{"compound": "YSc2N3", "space_group": "P-3m1, No. 164", "system": "-0.8% equibiaxial strain in (0001)", "method": "MACE-MPA-0+D3(BJ) (machine-learned potential)", "lowest zone-centre optic mode frequency (negative when imaginary) [cm^-1]": 155.7}
{"compound": "NaLaBiI", "space_group": "P4/mmm, No. 123", "method": "MACE-MPA-0 (machine-learned potential)", "E_form [eV per atom]": -1.09}
{"compound": "AlP", "space_group": "P6_3/mmc, No. 194", "method": "GFN1-xTB (tight binding)", "E − EZB [meV atom⁻¹]": 219.3}
{"compound": "CaSrBi", "space_group": "Imm2, No. 44", "method": "PET-MAD-S 1.6 (machine-learned potential)", "volume [Å^3/atom]": 36.2}
{"compound": "InAlBN3", "space_group": "P3m1, No. 156", "method": "DFT-LDA", "volume [Å^3/atom]": 10.3}
{"compound": "LiIr", "space_group": "P-6m2", "method": "GGA-PBEsol", "ρλ figure of merit for c-axis transport [10⁻¹⁶ Ω m²]": 865.3}
{"compound": "ordered In0.2Ga0.8Sb", "space_group": "R3m, No. 160", "system": "ε = -1.5% along [0001], all other strain components zero", "method": "DFT-LDA", "total energy per atom referenced to zero strain [meV atom⁻¹]": 2.204, "uniaxial normal stress (compression negative) [GPa]": -1.586}
{"compound": "ordered PbZr0.5Ti0.5O3", "space_group": "P4mm, No. 99", "experiment": "PbZr0.5Ti0.5O3 (tetragonal perovskite, mainly c-axis oriented, slight rhombohedral content, P4mm): static permittivity 250 (film, along c, 300 K, LCR meter)", "method": "GGA-PBE", "static dielectric constant ε0": 78.5}
{"compound": "Cs2Zn3ZrF12", "space_group": "R-3m, No. 166", "system": "+3.6% equibiaxial strain in (0001)", "method": "r2SCAN meta-GGA", "theoretical direct gap Eg,dir [eV]": 4.408}
{"compound": "spinel CdCr2S4", "system": "ferromagnetic (001) planes stacked antiferromagnetically", "experiment": "CdCr2S4 (spinel, Fd-3m): density 4.23 g/cm³ (experimental density)", "method": "DFT-LDA", "ρ [g/cm³]": 4.534, "avg. NN distance rNN [Å]": 2.373}
{"compound": "ordered MoS0.5Se0.5Te", "space_group": "P3m1, No. 156", "method": "rev-vdW-DF2", "ρ [g/cm³]": 7.019, "avg. NN distance rNN [Å]": 2.599, "lattice parameter along the a axis [Å]": 3.378, "c [Å]": 13.36, "average nearest-neighbor distance at the 6-coordinate Mo site [Å]": 2.608}
{"compound": "Na2WO4", "space_group": "Fd-3m, No. 227", "system": "uniaxial strain ε = -3% along [111]", "experiment": "unstrained Na2WO4 (cubic spinel, Fd-3m): a = 9.122 Å (ceramic, 300 K, powder XRD)", "method": "GGA-PBEsol", "lattice parameter along the a axis [Å]": 9.076, "ρ [g/cm³]": 5.226, "avg. NN distance rNN [Å]": 1.947, "d_min(W–first shell) [Å]": 1.785, "longest center-to-vertex distance in the W coordination polyhedron [Å]": 1.787, "mean ε_trans [%]": 0.923}
{"compound": "ordered W0.5Mo0.5", "space_group": "Cmmm, No. 65", "system": "(100) in-plane biaxial strain of +2.4%, no out-of-plane cell relaxation", "method": "DFT-LDA", "remark": "without LO-TO splitting", "highest Γ-point phonon frequency [cm^-1]": 223}
{"compound": "quartz (SiO2)", "space_group": "P3_121, No. 152", "system": "(0001) in-plane biaxial strain of +1.5%, no out-of-plane cell relaxation", "experiment": "unstrained SiO2 (P42/mnm): optical gap 8.75 eV (single crystal, 290 K, optical absorption threshold)", "method": "HSE06+D3(BJ)", "theoretical direct gap Eg,dir [eV]": 7.656}
{"compound": "FePtNi2", "space_group": "Pmma, No. 51", "system": "uniaxial strain ε = +2.4% along [100]", "method": "GGA-PBEsol", "magnetization M [μB/atom]": 1.18}
{"compound": "Hf2TiN2O", "space_group": "I4/mmm", "method": "SevenNet-0 (machine-learned potential)", "E_form [eV per atom]": -1.98}
{"compound": "trigonal Te", "system": "(0001) in-plane biaxial strain of +3%, no out-of-plane cell relaxation", "experiment": "unstrained Te (P3121): highest zone-centre phonon 141.2 cm⁻¹ (powder, Raman)", "method": "PET-OMat-S+D3(BJ) (machine-learned potential)", "remark": "without LO-TO splitting", "highest Γ-point phonon frequency [cm^-1]": 133}
{"compound": "Pb2SnTiO6", "space_group": "Fm-3m, No. 225", "system": "-1.5% equibiaxial strain in (001)", "method": "GGA-PBE", "theoretical direct gap Eg,dir [eV]": 2.445}
{"compound": "Cs2FCl", "space_group": "P4/mbm", "method": "SevenNet-0 (machine-learned potential)", "volume [Å^3/atom]": 34.4}
{"compound": "ordered Ge1.5Sn1.5N4", "space_group": "Pm, No. 6", "method": "GGA-PBE", "average nearest-neighbor distance at the 4-coordinate Sn site [Å]": 2.030}
{"compound": "Ca2In", "space_group": "Pnma, No. 62", "system": "(001) in-plane biaxial strain of +2%, no out-of-plane cell relaxation", "method": "PBE+D3(BJ)", "average DOS within approximately ±0.4 eV of the Fermi level [states/eV per atom]": 0.785}
{"compound": "TaC", "space_group": "P6_3mc, No. 186", "system": "initially P63mc, polymorph 2", "method": "r2SCAN meta-GGA", "average DOS within approximately ±0.2 eV of the Fermi level [states/eV per atom]": 0.332}
{"compound": "ordered MoS0.75Se0.75Te0.5", "space_group": "P3m1, No. 156", "system": "+2.4% equibiaxial strain in (0001)", "method": "PBE+D3(BJ)", "relative change in the (0001) interplanar spacing [%]": -0.927}
{"compound": "HfZr3O8", "space_group": "Pmmm", "system": "at 3 GPa", "method": "GGA-PBE", "lattice parameter along the a axis [Å]": 3.592, "length of lattice vector b [Å]": 5.080, "c [Å]": 7.184, "ρ [g/cm³]": 7.349, "avg. NN distance rNN [Å]": 2.198, "d_min(O–first shell) [Å]": 2.197}
{"compound": "CsRbCu2Hf2N4", "space_group": "I-42m", "method": "GGA-PBE", "remark": "doubtful: the gap is so narrow that the bands may be inverted", "me* [m0]": 0.30}
{"compound": "PdCdP4", "space_group": "Pc", "method": "GGA-PBEsol", "ρ [g/cm³]": 5.314, "avg. NN distance rNN [Å]": 2.279, "lattice parameter along the a axis [Å]": 6.159, "length of lattice vector b [Å]": 4.944, "c [Å]": 7.689, "conventional-cell β [deg]": 113.8}
{"compound": "rock-salt LaSb", "space_group": "Fm-3m", "system": "+2% biaxial strain in the (001) plane, other dimensions held", "method": "vdW-DF2", "remark": "doubtful", "average DOS within approximately ±0.2 eV of the Fermi level [states/eV per atom]": 0.083}
{"compound": "Mo3CrS4Se4", "space_group": "P3m1, No. 156", "system": "uniaxial strain ε = +0.8% along [11-20]", "method": "rVV10", "mean ε_trans [%]": -0.175}
{"compound": "cubic Li2S", "system": "+3.6% equibiaxial strain in (110)", "method": "GGA-PBE", "lowest zone-centre optic mode frequency (negative when imaginary) [cm^-1]": 257.0, "mean electronic dielectric constant ε∞": 3.856}
{"compound": "Tl2SnCl6", "space_group": "Fm-3m, No. 225", "system": "+1.6% equibiaxial strain in (110)", "experiment": "unstrained Tl2SnCl6 (Fm-3m): volume 27.53 Å³/atom (diffraction)", "method": "r2SCAN meta-GGA", "volume [Å^3/atom]": 28.6}
{"compound": "H2CdTiO4", "space_group": "Pm, No. 6", "method": "GGA-PBEsol", "theoretical electronic band gap [eV]": 2.41}
{"compound": "Li2TaSbO6", "space_group": "R-3, No. 148", "method": "PET-OMat-S (machine-learned potential)", "C44 [GPa]": 123.3, "Poisson's ratio (Voigt–Reuss–Hill average)": 0.217, "polycrystalline longitudinal sound velocity [km s⁻¹]": 6.625, "transverse elastic wave velocity in the polycrystal [km s⁻¹]": 3.984, "Debye characteristic temperature from elastic data [K]": 593.6}